Calculations on Mn2PBr in Cm with DFT-PBE yield a cell volume per atom of 20.0 Å^3/atom. With PET-OMAD-S (machine-learned potential), we obtain for thortveitite (Sc2Si2O7) (+2% biaxial strain in the (001) plane, other dimensions held) a ΔE vs. the undeformed cell of 9.952 meV/atom and a mean in-plane stress σ∥ (positive = tensile) of 6.641 GPa. Calculations on Ga3 In1 S3 Se1 in P3m1 (-2% uniaxial strain along [0001]) with r²SCAN0 yield a calculated direct band gap of 2.851 eV. With DFT-HSE06, we obtain for a 2D slab of O3 P1 Ti1 a largest on-site spin moment of 0.720 μ_B. With DFT-PBEsol, we obtain for Ge1 O3 Sn1 in Pm-3m a cell volume per atom of 12.9 Å^3/atom. With DFT-r2SCAN, we obtain for Ge3 Hf3 N8 in C2 a harmonic mean of the directional hole effective masses of 0.968 m₀. Calculations on InFe3O6 in R3 (+3% biaxial strain in the (0001) plane) with DFT (LDA) yield a largest on-site spin moment of 3.820 μ_B. With DFT-PBE, we obtain for Cu2 O4 Si1 Sn1 in P-3m1 an average DOS within approximately ±0.2 eV of the Fermi level of 0.307 states/eV per atom. Calculations on zinc-blende GaN in F-43m with PBE0 yield a calculated Eg of 3.63 eV. In the lab, it shows a band gap of 3.27 eV (zincblende, direct). Calculations on Se4 Sn1 Zr1 in P-4m2 (at 4 GPa) with DFT-PBE yield an average DOS within approximately ±0.2 eV of the Fermi level of 0.193 states/eV per atom. With r²SCAN+rVV10, we obtain for Mo1 S8 W3 in P-6m2 a cell volume per atom of 18.1 Å^3/atom. With vdW-DF-cx, we obtain for Mo1 S2 Ta1 Te2 in P-6m2 an average DOS within approximately ±0.2 eV of the Fermi level of 0.770 states/eV per atom. Calculations on Cl2 F2 Pb1 Sn1 in P4mm with HSE06@PBE yield a calculated direct band gap of 4.150 eV. Calculations on Cu3 Ni1 in Pmmm with DFT (LDA) (remark: doubtful) yield an average DOS within approximately ±0.2 eV of the Fermi level of 0.514 states/eV per atom. Calculations on TaNbW5Mo in R3m (+0.8% biaxial strain in the (0001) plane) with DFT-r2SCAN yield a ΔE vs. the undeformed cell of 2.656 meV/atom and a mean in-plane stress σ∥ (positive = tensile) of 3.570 GPa. With DFT-r2SCAN, we obtain for I1 Li1 in Fm-3m (at 4 GPa) a cell volume per atom of 23.9 Å^3/atom. Experimentally, I1 Li1 (Fm-3m) at ambient pressure has a volume of 27.00 Å³/atom (diffraction). Calculations on Mg2SnSiO6 in R3 (-3% uniaxial strain along [0001]) with DFT-PBEsol yield a mean transverse strain ε_trans of 0.503 %. Calculations on Bi in P4/nmm (at 4.5 GPa) with PET-OMat-S (machine-learned potential) yield a lowest ω_opt(Γ) (< 0 if imaginary) of 56.48 1/cm. With DFT-PBE, we obtain for Ge2 Hf1 O6 Si1 in P4/mmm (on the lattice of Ge2HfTiO6) an average distance from each atom to its closest neighbor of 2.041 Å and a Si-site bond length averaged over the 6 nearest neighbours of 1.910 Å. With MACE-MPA-0 (machine-learned potential), we obtain for TaTiN2 in P-6 (-1.5% biaxial strain in the (0001) plane) a cell volume per atom of 10.5 Å^3/atom. Calculations on Al1 As1 Cd3 Ni3 in Pmm2 (at 7.5 GPa) with DFT-r2SCAN yield an average DOS within approximately ±0.2 eV of the Fermi level of 0.329 states/eV per atom. With DFT-PBEsol, we obtain for CaSrZr2O6 in P4/mmm a calculated Eg of 3.28 eV. With DFT-PBEsol, we obtain for Al1 N3 Ti4 in P6_3/mmc (+2% biaxial strain in the (0001) plane, other dimensions held) a calculated Eg of 0.00 eV. Experiment gives unstrained Al1 N3 Ti4 (P63/mmc) a band gap of 0 eV (a metal, no gap). With DFT-r2SCAN, we obtain for HAsSe3 in R-3 (on the lattice of HAsS3) a calculated Eg of 0.00 eV.